1. strontium silicofluoride (SrSiF6) [Fm-3m]: LDA calculated direct gap Eg,dir 7.108 eV
2. Ga3NAs2 [I-4m2], (001) biaxial strain, ε∥ = +1.5%, ε⊥ = 0: LAK calculated direct gap Eg,dir 0.184 eV
3. Zn2HgCd3Se6 [P3m1], constrained to the Cd3HgZn2S6 lattice: HSE calculated direct gap Eg,dir 1.519 eV
4. Ac2ZnO4 [I4/mmm]: HSE calculated direct gap Eg,dir 4.356 eV, Hill-averaged shear modulus GH 69.04 GPa, Hill Young's modulus EH 178.8 GPa, single-crystal elastic constant C11 243.1 GPa, single-crystal elastic constant C12 87.08 GPa, single-crystal elastic constant C13 101.3 GPa
5. MgZnSe2 [P-4m2], +2.25% shear strain between [100] and [001]: GW (G0W0 from HSE06) calculated direct gap Eg,dir 3.521 eV
6. AcCsTeSe [R3m]: RS-DDH calculated direct gap Eg,dir 3.521 eV
7. elemental phosphorus (P) [Amm2], biaxial ε∥ = +2%, (001) plane: LDA (VWN) calculated direct gap Eg,dir 0.831 eV; vs observed: unstrained P (black phosphorus, Cmce): band gap = 0.36 eV (powder, microwave conductivity)
8. YBa2SbO6 [Fm-3m], constrained to the Ba2ScSbO6 lattice: WC calculated direct gap Eg,dir 4.324 eV